Computed values

Calculations on Ac2Si3O9 (space group I23) with DFT-r2SCAN yield a volume of 12 Å³ per atom.
With DFT-r2SCAN, we obtain for NaMgAs (space group P4/nmm) a volume of 23 Å³ per atom. When NaMgAs (P4/nmm) is measured, the volume is 23.26 Å³/atom (diffraction).
With r²SCAN+rVV10, we obtain for MgNb2RuSe6 (space group P2/m) a volume of 20 Å³ per atom.
Calculations on ZnGa2S4 (space group Imma) with DFT-r2SCAN yield a volume of 19 Å³ per atom.
With DFT-r2SCAN, we obtain for Cs5AuSn4 (space group I-4) a volume of 49 Å³ per atom.
With r²SCAN+U, we obtain for NiCoIr2O6 (space group Pmmm) a volume of 10 Å³ per atom.
Calculations on Ga2GeSb (space group R3m) (no spin) with r²SCAN+rVV10 yield a volume of 25 Å³ per atom.
Calculations on CuMn3O4 (space group C2/m) with r²SCAN+U yield a volume of 13 Å³ per atom.
With r²SCAN+rVV10, we obtain for 1T-FeTe2 (space group P-3m1) a volume of 25 Å³ per atom. As measured, FeTe2 (Pnnm) has a volume of 21.44 Å³/atom (diffraction).
With DFT-r2SCAN, we obtain for Be2AlGe2N5 (space group P2_1) a volume of 10 Å³ per atom.
With DFT-r2SCAN, we obtain for Ag2IrWO6 (space group P21/m) a volume of 13 Å³ per atom.
Calculations on Y2ZnGeO6 (space group P-1) with DFT-r2SCAN yield a volume of 12 Å³ per atom.
With r²SCAN+U, we obtain for Ba2CoFe2O7 (space group P-42_1m) a volume of 16 Å³ per atom.
With DFT-r2SCAN, we obtain for Zn3GaN3 (space group P2_1/c) a volume of 12 Å³ per atom.
With DFT-r2SCAN, we obtain for ScIn4N5 (space group P3m1) a volume of 15 Å³ per atom.
With DFT-r2SCAN, we obtain for Sc2GaB2 (space group P-3m1) a volume of 14 Å³ per atom.
Calculations on Ti2NiGe2 (space group I-42d) with DFT-r2SCAN yield a volume of 16 Å³ per atom.
With r²SCAN+U, we obtain for KFe5O8 (space group P4332) a volume of 11 Å³ per atom.
With DFT-r2SCAN, we obtain for BaLa5Ir3 (space group P2_1/m) a volume of 35 Å³ per atom.
With DFT-r2SCAN, we obtain for La2PdIrO6 (space group C2/c) a volume of 14 Å³ per atom.
With DFT-r2SCAN, we obtain for Sr5PtC2S2 (space group Cm) a volume of 28 Å³ per atom.
With r²SCAN+rVV10, we obtain for SmBiMoO5 (space group P4/mmm) a volume of 16 Å³ per atom.
Calculations on Zn3MoO6 (space group Pban) with DFT-r2SCAN yield a volume of 12 Å³ per atom.
Calculations on AgSbSe (space group P21/c) with r²SCAN+rVV10 yield a volume of 26 Å³ per atom.